Calculated properties

## ordered Mg0.4Hg0.2Zn0.4Te (11-20) in No. 160, slab thickness = 9.0 Å
GGA-PBE results
electron affinity χ: 3.9 eV

## tantalum pentoxide (100) in No. 65, slab thickness = 3.9 Å
GGA-PBEsol results
electron affinity χ: 3.9 eV
measured: Ta2O5 (phase not stated): electron affinity 3.3 eV

## InSe in R3m, sheet, 1 layer
r²SCAN results
electron affinity χ: 4.2 eV
measured: InSe (layered, R3m): electron affinity 4.45 eV (few layers)

## wurtzite gallium nitride (10-10) in No. 186, slab thickness = 5.5 Å
GGA-PBE results
electron affinity χ: 3.8 eV
measured: electron affinity 4.06 eV ((10-10) face, scanning tunnelling spectroscopy in vacuum)

## aluminum sulfide (10-10) in No. 167, slab thickness = 7.0 Å
PW91 results
electron affinity χ: 4.1 eV

## ordered SnSe1.25S0.75 in No. 8, freestanding sheet, 2-layer stack
HSE06@PBE results
remark: doubtful
electron affinity χ: 5.2 eV

## w-aluminum nitride (11-20), slab thickness = 4.7 Å
LDA results
electron affinity χ: 3.5 eV
measured: AlN (wurtzite, P63mc): electron affinity 1.9 eV (298 K)

## wurtzite zinc telluride (10-10), slab thickness = 11.1 Å
PBE+D3(BJ) results
electron affinity χ: 3.1 eV
measured: ZnTe (F-43m): electron affinity 3.53 eV